DFT results

Crystal  Space group  System  Method  Result  expt.
lutetium titanium oxide Lu₂TiO₅  C2/m  gap: HSE06, wavelength: 589, thickness: 500  r2SCAN with independent particles and HSE06's gap, at 589 nm  refractive index at 589 nm, if that lies below the direct gap 2.11; birefringence at 589 nm, if that lies below the direct gap 0.042  -
niobium beryllium hydride NbBe₂H₉  P422  -  r²SCAN  volume 8.7 Å³ per atom  -
CsCr₃TeO₈  C2/m  -  r2SCAN+U  density 4.01 g/cm³; energy above competing phases 43 meV/atom  -
barium lanthanum ruthenium oxide Ba₂LaRuO₆  C2/m  -  r²SCAN  volume 15.7 Å³ per atom  Ba2LaRuO6 (P-1): volume 15.59 Å³/atom (diffraction)
CsSCN  Cm  -  r²SCAN  energy of formation -0.53 eV per atom  CsSCN (Pnma): formation enthalpy -50 kcal/mol (298 K, thiocyanate)
alpha-Rb2Te  Pnma  -  r2SCAN+rVV10  energy given off on taking up O2 4.22 eV per molecule; mass that the first step takes up as O2 16.1 %  -
Sr₂BrCl₃  Pn3̄m  -  r²SCAN  computed band gap 5.57 eV  -
WCoGa₈ intermetallic  Pm3̄m  -  r²SCAN  bulk modulus 106 GPa  -